* LiCuPt2 (Pmmm, No. 47): HSE06 bulk modulus 143 GPa
* NiMn2CoFe2 (P4mm, No. 99): MS1 (remark: doubtful: it includes the strain energy of another functional's geometry) energy of formation 0.09 eV per atom
* AlYSi (Cmcm, No. 63): HSE06 volume 21.8 Å³ per atom [measured: volume 19.57 Å³/atom (diffraction)]
* ScYK2Te4 (P2/m, No. 10): GGA-PBEsol hole mass (harmonic mean over directions) 0.289 m_e, shear modulus (Hill average) 18.92 GPa, Young's modulus (Hill average) 47.25 GPa, Poisson's ratio (Hill average) 0.249, longitudinal speed of sound in a polycrystal 3.523 km/s, transverse speed of sound in a polycrystal 2.037 km/s
* Hf2FeLiO6 (R3, No. 146): Hartree-Fock net moment 0.50 μB per atom
* CdAs2 (P4_32_12, No. 96): r2SCAN-L volume 27.9 Å³ per atom
* AlCu7 (Fm-3m, No. 225): vdW-DF3-opt1 volume 11.7 Å³ per atom
* L12 Pd3Ti, biaxial ε∥ = -2%, (001) plane: HSE06 lowest optical phonon at the zone centre (negative if imaginary) 123.9 cm⁻¹
* TiMoSSe3 (P3m1), +1.6% biaxial strain in the (0001) plane: HSE06+D3(BJ) volume 19.6 Å³ per atom
* Nb3CON (Imm2, No. 44): MACE-MPA-0 (machine-learned potential) (remark: doubtful: it relaxed to a cell whose proportions differ from the given one's by over 8%) bulk modulus 240 GPa
* AlZn2CuY4 (R-3m, No. 166): r2SCAN+D3(BJ) density of states within about 0.2 eV of the Fermi level 0.718 states/eV per atom
* KYIn2Cl6 (R3): GGA-PBEsol hole mass (harmonic mean over directions) 2.735 m_e, shear modulus (Hill average) 3.63 GPa, Young's modulus (Hill average) 10.04 GPa, elastic constant C11 25.88 GPa, elastic constant C12 20.49 GPa, elastic constant C13 11.51 GPa
* SnMg3SrN4 (Cm, No. 8), biaxial ε∥ = +1.5%, (001) plane: r²SCAN lowest optical phonon at the zone centre (negative if imaginary) 60.48 cm⁻¹
* CsLiS2 (Imm2): AM05 volume 35.6 Å³ per atom
* Zn2NaRbAs2 (P-3m1, No. 164), in the unit cell of RbNaZn2P2: GW (G0W0@HSE06) theoretical band gap 1.49 eV
* InCuAu4 (C2/m, No. 12): GGA-PBEsol theoretical band gap 0.00 eV
* PtCuMoTa (Pmmm, No. 47): BEEF-vdW density of states within about 0.2 eV of the Fermi level 0.967 states/eV per atom, mean Fermi velocity 3.646 10⁵ m/s
* Al2ZnNiIr2Ta3 (Amm2, No. 38): MS-B86bl (remark: doubtful: the cell isn't fully relaxed) density of states within about 0.2 eV of the Fermi level 0.336 states/eV per atom
* LiTeO3F (C2/m, No. 12): HSE06+D3(BJ) highest zone-centre vibration of the computed cell 921.0 cm⁻¹
* La3YIn4O12 (Pm): r²SCAN hole mass (harmonic mean over directions) 1.089 m_e, highest zone-centre vibration of the computed cell 612.4 cm⁻¹, energy of mixing from LaInO3 and YInO3 in the Pnma structure 6.066 meV/atom
* TaTi5 (P-62m, No. 189): GGA-PBEsol lowest optical phonon at the zone centre (negative if imaginary) 59.48 cm⁻¹
* Zr2TiHfN (Pmmm, No. 47): r²SCAN density of states within about 0.4 eV of the Fermi level 0.866 states/eV per atom, energy of mixing from Hf2Zr2N and Ti2Zr2N in the P4/mmm structure -2.831 meV/atom
* Sn3Pb3Se4S2 (P1, No. 1): HSE06 theoretical band gap 0.73 eV
* Bi2EuNa3S6 (C2/m, No. 12): GGA-PBEsol net moment 0.50 μB per atom